When S substituting for I (next to 2 In, 1 Na and 3 Rb) in Rb2NaInI4 (P2/m) (1 in 16) is calculated with r2SCAN0, the calculated largest energy gap near the Fermi level is 2.307 eV, the total spin magnetic moment of the cell is 1 μB and the maximum local spin moment is 0.228 μB.
We ran DFT-HSE06 on P substituting for As in InAsS (P21/m) (1 in 8) and found that its calculated largest energy gap near the Fermi level is 0.226 eV and its calculated energy of the lowest unoccupied state relative to the highest occupied state is 0.226 eV.
When Bi substituting for Sb in Ba3NiSb2O9 (P-3m1) (1 in 4) is calculated with PBE0-1/3, the calculated largest energy gap near the Fermi level is 1.932 eV, the calculated energy of the lowest unoccupied state relative to the highest occupied state is 1.932 eV, the total spin magnetic moment of the cell is 2 μB and the maximum local spin moment is 1.810 μB.
When ScAlO<sub>3</sub> perovskite is calculated with DSH, the calculated largest energy gap near the Fermi level is 8.319 eV and the calculated energy of the lowest unoccupied state relative to the highest occupied state is 8.319 eV.
We ran DFT-HSE06 on Br<sub>Cl</sub> in LuH<sub>2</sub>O<sub>2</sub>Cl (Pnma, orthorhombic) (1 out of 8) and found that its calculated largest energy gap near the Fermi level is 6.126 eV and its calculated energy of the lowest unoccupied state relative to the highest occupied state is 6.126 eV.
We ran DFT-HSE06 on Mg substituting for Na in NaGaO2 (I-42d) (1 in 8) and found that its calculated largest energy gap near the Fermi level is 4.016 eV and its calculated energy of the lowest unoccupied state relative to the highest occupied state is 0.000 eV.
When BaTeS<sub>3</sub> (Pnma, orthorhombic) is calculated with DFT-HSE06, the calculated largest energy gap near the Fermi level is 2.769 eV and the calculated energy of the lowest unoccupied state relative to the highest occupied state is 2.769 eV.
We ran DFT-PBEsol on C substituting for N in InBN2 (I-42d) (1 in 16) and found that its calculated largest energy gap near the Fermi level is 1.404 eV and its calculated energy of the lowest unoccupied state relative to the highest occupied state is 0.154 eV.
When a vanadium-for-Al substitution in WAlO<sub>4</sub> (C2/m, monoclinic) (1 out of 8) is calculated with DFT-HSE06, the calculated largest energy gap near the Fermi level is 2.092 eV, the calculated energy of the lowest unoccupied state relative to the highest occupied state is 2.092 eV, the total spin magnetic moment of the cell is 2 μB and the maximum local spin moment is 1.643 μB.
We ran DFT-HSE06 on MnBi<sub>2</sub>GeS<sub>6</sub> (R3, rhombohedral) (remark: not the ground state; doubtful: the moment doesn't fit the electron count, so bands are partly filled on this k-mesh) and found that its calculated largest energy gap near the Fermi level is 0.361 eV, its calculated energy of the lowest unoccupied state relative to the highest occupied state is 0.000 eV and its maximum local spin moment is 3.909 μB.
We ran DFT-HSE06 on ZnTiO<sub>3</sub> (P-1, triclinic) and found that its calculated largest energy gap near the Fermi level is 5.100 eV and its calculated energy of the lowest unoccupied state relative to the highest occupied state is 5.100 eV. As measured, ZnTiO3 (R-3) has a band gap of 3.1 eV.
We ran B3LYP on Ca<sub>Sr</sub> (14-fold site) in Sr<sub>9</sub>Sn<sub>3</sub>O<sub>2</sub> (P-3m1, trigonal) (3.7% Ca doping) (remark: doubtful: the step to a band edge, which was taken from another method's bands, may not hold here) and found that its calculated largest energy gap near the Fermi level is 0.879 eV and its calculated energy of the lowest unoccupied state relative to the highest occupied state is 0.879 eV.
When HInO<sub>2</sub> (P2<sub>1</sub>3, cubic) is calculated with DFT-HSE06, the calculated largest energy gap near the Fermi level is 3.389 eV and the calculated energy of the lowest unoccupied state relative to the highest occupied state is 3.389 eV. When HInO2 (phase not stated) is measured, the band gap is 3.7 eV.
We ran DFT-PBEsol on Re<sub>Lu</sub> in fergusonite LuTaO<sub>4</sub> (C2/c, monoclinic) (25% Re doping) and found that its calculated largest energy gap near the Fermi level is 2.462 eV and its calculated energy of the lowest unoccupied state relative to the highest occupied state is 0.171 eV.
When GSO (Gd<sub>2</sub>SiO<sub>5</sub>) is calculated with B1WC, the calculated largest energy gap near the Fermi level is 6.074 eV, the calculated energy of the lowest unoccupied state relative to the highest occupied state is 6.074 eV and the maximum local spin moment is 6.835 μB. When it is measured, the band gap is 5.95 eV (monoclinic, single crystal).
When Li<sub>Cd</sub> (site 4 of 4) in Cd<sub>4</sub>Hg<sub>2</sub>S<sub>3</sub>Se<sub>3</sub> (Pmm2, orthorhombic) (1 out of 8) is calculated with optB88-vdW, the calculated largest energy gap near the Fermi level is 0.496 eV and the calculated energy of the lowest unoccupied state relative to the highest occupied state is 0.000 eV.
When β-ZnMoO<sub>4</sub> is calculated with DFT-PBEsol, the calculated largest energy gap near the Fermi level is 2.157 eV and the calculated energy of the lowest unoccupied state relative to the highest occupied state is 2.157 eV. In the lab, it shows an optical gap of 3.17 eV (at an unstated temperature, by optical absorption, on a powder of microcrystals).
We ran DFT-HSE06 on Se<sub>Br</sub> in H<sub>4</sub>CoO<sub>2</sub>Br<sub>2</sub> (C2/m, monoclinic) (1 out of 6) (remark: doubtful) and found that its calculated largest energy gap near the Fermi level is 1.583 eV.
When a neutral P vacancy (site 1 of 4) in Al3NP2 (P3m1) (48-atom cell) is calculated with DFT-r2SCAN (remark: doubtful: the moment doesn't fit the electron count, so bands are partly filled on this k-mesh), the calculated largest energy gap near the Fermi level is 0.569 eV and the calculated energy of the lowest unoccupied state relative to the highest occupied state is 0.000 eV.
We ran DFT (LDA) on V<sub>Be</sub><sup>×</sup> in BeCdSe<sub>2</sub> (I-42d, tetragonal) (32-site supercell) and found that its calculated largest energy gap near the Fermi level is 1.513 eV and its calculated energy of the lowest unoccupied state relative to the highest occupied state is 0.000 eV.
We ran DD-RSH-CAM on Te<sub>S</sub><sup>×</sup> (site 3 of 3) in Pb<sub>8</sub>S<sub>5</sub>SeTe<sub>2</sub> (P2/m, monoclinic) (32-site supercell) and found that its calculated largest energy gap near the Fermi level is 0.339 eV and its calculated energy of the lowest unoccupied state relative to the highest occupied state is 0.339 eV.
When V<sub>O</sub><sup>×</sup> (site 3 of 4) in Na<sub>4</sub>CoO<sub>4</sub> (P-1, triclinic) (36-site supercell) is calculated with DFT-HSE06 (remark: not the ground state), the calculated largest energy gap near the Fermi level is 1.532 eV, the calculated energy of the lowest unoccupied state relative to the highest occupied state is 0.000 eV, the total spin magnetic moment of the cell is 18 μB and the maximum local spin moment is 3.178 μB.
We ran HSEsol on In<sub>3</sub>GaAl<sub>2</sub>P<sub>6</sub> (Pm, monoclinic) and found that its calculated largest energy gap near the Fermi level is 2.090 eV and its calculated energy of the lowest unoccupied state relative to the highest occupied state is 2.090 eV.
We ran DFT-HSE06 on Bi<sub>Hg</sub> (site 1 of 2) in Cd<sub>2</sub>HgTe<sub>3</sub> (Cm, monoclinic) (1 out of 6) and found that its calculated largest energy gap near the Fermi level is 1.147 eV and its calculated energy of the lowest unoccupied state relative to the highest occupied state is 0.000 eV.
When ScAlN2 (R3m) is calculated with DFT-HSE06, the calculated largest energy gap near the Fermi level is 3.953 eV and the calculated energy of the lowest unoccupied state relative to the highest occupied state is 3.953 eV.
When V<sub>O</sub><sup>×</sup> (next to 1 Mg and 2 Si) in a sheet of MgSnSi<sub>2</sub>O<sub>6</sub> (30-site supercell) is calculated with HSEsol, the calculated largest energy gap near the Fermi level is 2.954 eV and the calculated energy of the lowest unoccupied state relative to the highest occupied state is 2.954 eV.
When Sn<sub>3</sub>Ge<sub>9</sub>Si<sub>2</sub> (P1, triclinic) is calculated with HSEsol, the calculated largest energy gap near the Fermi level is 0.447 eV and the calculated energy of the lowest unoccupied state relative to the highest occupied state is 0.447 eV.
When In<sub>Al</sub><sup>×</sup> (site 2 of 2) in InAlN<sub>2</sub> (R3m, rhombohedral) (32-site supercell) is calculated with DFT (LDA), the calculated largest energy gap near the Fermi level is 0.543 eV and the calculated energy of the lowest unoccupied state relative to the highest occupied state is 0.543 eV. As measured, Al0.5In0.5N (alloy, wurtzite, P63mc) has an optical gap of 2.56 eV (film, sputtered on sapphire, degenerate n-type 10^20-10^21 cm-3, Burstein-Moss shifted).
When a neutral Ga-on-Mn antisite (site 1 of 2) in InMn2GaO6 (R3) (40-atom cell) is calculated with DFT-r2SCAN, the calculated largest energy gap near the Fermi level is 0.696 eV and the calculated energy of the lowest unoccupied state relative to the highest occupied state is 0.000 eV.
When Mo<sub>i</sub><sup>×</sup> in Y<sub>2</sub>SiMoO<sub>8</sub> (C2, monoclinic) (24-site supercell) is calculated with DFT (LDA), the calculated largest energy gap near the Fermi level is 1.608 eV and the calculated energy of the lowest unoccupied state relative to the highest occupied state is 0.000 eV.
We ran SG4 on a nanosheet of Bi<sub>2</sub>Sb<sub>4</sub>SeTe<sub>8</sub> and found that its calculated largest energy gap near the Fermi level is 0.631 eV and its calculated energy of the lowest unoccupied state relative to the highest occupied state is 0.631 eV.
When a vanadium-for-Hf substitution in HfO<sub>2</sub> (P4<sub>2</sub>/nmc, tetragonal) (1 out of 16) is calculated with DFT-HSE06, the calculated largest energy gap near the Fermi level is 2.981 eV, the calculated energy of the lowest unoccupied state relative to the highest occupied state is 2.981 eV, the total spin magnetic moment of the cell is 1 μB and the maximum local spin moment is 0.818 μB. When undoped HfO2 (phase not stated) is measured, the band gap is 5.6 eV.